First-principles data

We ran HSE06 on CdHgZn2S4 (P-42m) and found that its calculated smallest direct gap is 1.981 eV.
When MgLa2TiO6 (C2/m) is calculated with mTASK, the calculated smallest direct gap is 4.571 eV.
When LaNbO4 (P2/c) (using the LuNbO4 cell parameters) is calculated with HSE06, the calculated smallest direct gap is 5.439 eV. When unstrained LaNbO4 (monoclinic fergusonite, C2/c) is measured, the band gap is 4.35 eV (powder, UV-vis diffuse reflectance).
When Cd2SnGeP4 (I-4) is calculated with HSE06, the calculated smallest direct gap is 1.412 eV and the hole mass (harmonic mean over directions) is 0.210 m_e.